Computed values

compound & space group & system & theory & remark & result & experiment \\
\hline
(001) B1 HfN surface & - & 11.3 Å thick & revPBE & doubtful: it includes the strain energy of another functional's geometry & E$_{surf}$ 1.36 J m-2 & - \\
ReNCl$_{4}$ & I4 & $\mathrm{Vac_{Cl}}^{0}$ center, pure-element reservoirs, 24-atom supercell & SevenNet-0 (machine-learned potential) & doubtful: it includes the strain energy of another functional's geometry & defect formation energy 0.52 eV & - \\
BiSb$_{3}$Se$_{2}$Te$_{4}$ & R3m & - & revTPSS & doubtful: it includes the strain energy of another functional's geometry & formation energy from the elements -0.19 eV atom⁻¹ & - \\
(100) TiNiSi$_{2}$ surface & Pmmn & 5.8 Å thick & DFT-PBE & - & DOS within ~0.2 eV of E$_{F}$ 0.537 states/eV per atom & - \\
TaAs & - & (100) surface slab, thickness: approx. 9 Å & HSEsol & - & calculated energy band gap 0.00 eV & - \\
Lu & P63/mmc & - & DFT-PBEsol & - & average volume per atom 27.5 Å³/atom & volume = 29.69 Å³/atom (diffraction) \\
B2 CoAl & Pm-3m & (110) surface, 6.0 Å film & revPBE & - & DOS within ~0.2 eV of E$_{F}$ 0.836 states/eV per atom & - \\
BaCuInH$_{6}$ & F$\bar{4}$3m & - & DFT-PBEsol & - & DOS within ~0.2 eV of E$_{F}$ 0.126 states/eV per atom & - \\
(10$\bar{1}$0) GaSn surface & P6$_{3}$/mmc & 15.3 Å thick & PET-OMat-S (machine-learned potential) & - & E$_{surf}$ 0.46 J m-2 & - \\
Cd$_{4}$Zn$_{2}$SSe$_{5}$ & P3m1 & $\mathrm{Mg_{Zn}}$ center (site 2 of 2), 1 out of 6 & DFT (LDA) & doubtful: it includes the strain energy of another functional's geometry & substitutional energy -1.50 eV & - \\
InCu$_{2}$Sb & P$\bar{6}$m2 & - & r2SCAN+rVV10 & - & formation energy from the elements -0.05 eV atom⁻¹ & - \\
ordered In$_{0.5}$Ga$_{0.5}$Se & P$\bar{3}$m1 & two-dimensional structure, 1 layer thick & PBE+D3(BJ) & doubtful & EA 4.45 eV & - \\
niccolite (NiAs) & - & - & DFT-PBEsol & - & lattice constant a 3.602 Å; c-axis lattice parameter 4.943 Å & a = 3.609, c = 5.019 Å (niccolite) \\
In3AlGa2N6 & P31m & neutral Ga-on-In antisite, 36-atom cell, from the pure elements & MACE-MPA-0 (machine-learned potential) & - & defect formation energy -1.33 eV & - \\
delta′-Ti$_{2}$N & - & - & DFT-PBEsol & - & average volume per atom 12.3 Å³/atom & volume = 12.58 Å³/atom (diffraction) \\
CuAu-ordered Al$_{0.5}$In$_{0.5}$As & P$\bar{4}$m2 & - & DFT-PBEsol & - & isotropic shear modulus μ (Hill approximation) 31.89 GPa; isotropic Young's modulus in the Voigt–Reuss–Hill (VRH) scheme 81.93 GPa; mixing energy relative to InAs and AlAs in the F$\bar{4}$3m structure 11.24 meV per atom; Poisson's ratio (Voigt–Reuss–Hill average) 0.285; polycrystalline P-wave velocity 4.713 km s⁻¹; transverse acoustic velocity v$_{T}$ in polycrystalline form 2.586 km s⁻¹ & - \\
elpasolite Cs$_{2}$NaYF$_{6}$ & - & $\mathrm{S_{F}}$ center, 16.7% S doping & DFT (LDA) & - & M$_{tot}$ per cell 1 μ_B; maximum local spin moment 0.536 μ_B & - \\
ordered TiPtGe$_{0.5}$Si$_{0.5}$ & R3m & - & DFT-PBE & - & conduction-band effective mass 0.54 mₑ & - \\
fcc Co & - & $\mathrm{Zn_{Co}}$ center, 1 out of 27 & DFT-PBEsol & - & DOS within ~0.4 eV of E$_{F}$ 1.094 states/eV per atom; DOS spin polarization near E$_{F}$ -60.71 %; M$_{tot}$ per cell 41.4 μ_B; maximum local spin moment 1.637 μ_B & - \\
(010) Ge$_{2}$N$_{2}$O surface & Cmc2$_{1}$ & 11.7 Å thick & DFT-PBE & - & EA 4.89 eV & - \\
ordered In$_{0.625}$Ga$_{0.375}$N & P$\bar{4}$ & $\mathrm{Vac_{In}}^{0}$ center (site 4 of 4), 32-atom simulation cell & PBE+D3 & - & M$_{tot}$ per cell 3 μ_B; maximum local spin moment 0.749 μ_B & - \\
WMoSi4 & P4/mmm & - & DFT-PBE & - & lattice constant a 3.226 Å; c-axis lattice parameter 7.877 Å; ρ 7.945 g/cc; average nearest-neighbor distance 2.611 Å; minimum interatomic distance 2.592 Å & - \\
α-Ti$_{2}$O$_{3}$ & - & - & DFT-PBEsol & - & average volume per atom 10.2 Å³/atom & volume = 10.44 Å³/atom (diffraction) \\
(100) ordered Ta$_{0.5}$Nb$_{0.5}$As$_{0.5}$P$_{0.5}$ surface & Imm2 & 5.0 Å thick & revPBE & - & workfunction 4.55 eV & - \\